CdGeSe2 (space group #99) / r2SCAN+rVV10 / average volume per atom: 23.9 Å^3/atom
fluorite-type PtAl2 (space group #225) / revPBE / formation energy: -0.86 eV per atom; vs lab value: formation enthalpy = -252 kJ/mol, or -0.8706 eV/atom (quoted from the de Boer and Pretorius compilations)
Li2SnN2 (space group #164) / DFT-PBE / lowest zone-center optical phonon frequency (negative if imaginary): 240.1 cm^-1 / average ε∞: 6.404 / long-wavelength index of refraction (isotropic average): 2.531 / extraordinary minus ordinary refractive index: -0.320
ZrTiN2 (space group #166) / DFT-PBE / formation energy: -1.77 eV per atom